Simulation summary

Formula; Space group; Case; Method; Remark; Result; expt.
Ca2 Cu1 Rh3 Sb4; #115; -; rev-vdW-DF2; -; density of states within about 0.4 eV of the Fermi level 0.556 states/eV per atom; -
YFeAl4; Pmma; (001) surface, 20.0 Å film; PBEsol; -; density of states within about 0.2 eV of the Fermi level 0.541 states/eV per atom; -
Nb2 Si1(101) surface; #140; t_film = 7.8 Å; LDA; -; work function 4.2 eV; -
wurtzite zinc telluride; #186; -; DD-r2SCANH; -; computed band gap 2.4 eV; ZnTe (P63mc): band gap 2.3 eV (nanostructure, micro-photoluminescence of single nanowires at room temperature)
Hf1 O8 Sr1 V2; #164; point defect v_O^{0} (1-fold site), pure-element reservoirs, 36-atom supercell; PBEsol; -; formation energy 4.7 eV; -
Ag2 Ni1 Zn5; #139; -; vdW-DF2; -; density of states within about 0.4 eV of the Fermi level 0.272 states/eV per atom; -
fluorite-type PtSn2; -; point defect Co_Pt, 1 out of 8; vdW-DF-C09; doubtful; density of states within about 0.4 eV of the Fermi level 0.347 states/eV per atom; -
Ni2 Pd1 Ti3(110) surface; #123; t_film = 7.9 Å; PBEsol; -; density of states within about 0.2 eV of the Fermi level 1.257 states/eV per atom; -
Cd1 Mg1 S1 Se1; #8; point defect V_Se^{0} (next to 3 Cd and 1 Mg), pure-element reservoirs, 36-atom supercell; PET-OMat-S (machine-learned potential); -; formation energy 2.7 eV; -
Ga5Al7; C2/m; neutral Al vacancy (next to 8 Al and 4 Ga), 36-atom cell; LDA; -; density of states within about 0.4 eV of the Fermi level 0.376 states/eV per atom; -
Ni3 Pt4 W2(001) surface; #12; t_film = 15.1 Å; BLYP; -; density of states within about 0.2 eV of the Fermi level 0.616 states/eV per atom; -
Mg1 Pb2 Se4 Sn1; #12; -; r2SCAN+rVV10; -; formation energy -0.8 eV/atom; -